Within LDA, Pt₂CuAl (space group P4/mmm) (ε = +3.6% along [001], all other strain components zero) is found to have a lowest optical phonon frequency at Γ (imaginary shown as negative) of 84.56 cm^-1.
Within SevenNet-0 (machine-learned potential), AlPO4 (space group I-4) is found to have a mean atomic volume of 16.2 Å³/atom. In experiments on AlPO4 (P3221), the volume is 12.88 Å³/atom (298 K, diffraction).
Within GW (G0W0 from PBE), SiGe (space group Pm) (+1.6% [010] uniaxial strain) is found to have a computed band gap of 0.60 eV. Measurements on Si0.5Ge0.5 (alloy, amorphous) find an optical gap of 1.45 eV (film, hydrogenated a-Si,Ge:H, about 50 at.% Ge, glow discharge, Tauc plot).
Within PET-OMat-S (machine-learned potential), CoPtCu (space group P3m1) (ε_biax = +1.5% in the (0001) plane) is found to have a strain energy of 6.708 meV per atom and a ⟨σ∥⟩ (tension positive) of 5.258 GPa.